First-principles data

compound & space group & system & theory & result & expt. \\
\hline
Hf5Fe4Au & P4/mmm, no. 123 & - & WC & electronic density of states near the Fermi level (within about 0.2 eV) 0.548 states/eV per atom & - \\
C9H9ClN2O2 & P-1, no. 2 & +2.4% biaxial strain in the (001) plane & rVV10 & V/N 9.9 A^3/atom & unstrained C9H9ClN2O2 (P-1): volume 10.20 Å³/atom (298 K, diffraction) \\
Ru4FeAl3 & P4/mmm, no. 123 & -2.25% uniaxial strain along [001] & rev-vdW-DF2 & calculated bandgap 0.00 eV & - \\
BeCu2SiS4 & Ama2 & - & DFT-HSE06 & V/N 16.9 A^3/atom & - \\
Zr5W4 & I4/mmm, no. 139 & on the lattice of Nb5W4 & DFT-r2SCAN & electronic density of states near the Fermi level (within about 0.2 eV) 1.148 states/eV per atom & - \\
Ba4AsTe2I & I4/mmm & - & PET-MAD-S 1.6 (machine-learned potential) & formation energy -1.97 eV/atom & - \\
ordered In0.5Ga0.5As & Pmm2, no. 25 & - & DFT-PBEsol & theoretical density 6.749 g cm⁻³; average distance from each atom to its closest neighbor 2.755 Å; cell length a 5.323 Å; lattice constant b 5.335 Å; lattice constant c 2.897 Å; ⟨d_NN⟩ (As site, 6-fold coordination) 2.803 Å & - \\
MnFe8Ni3 & Pmmm, no. 47 & at 10 GPa & HSE03 & net magnetization 2.51 μ_B/atom & - \\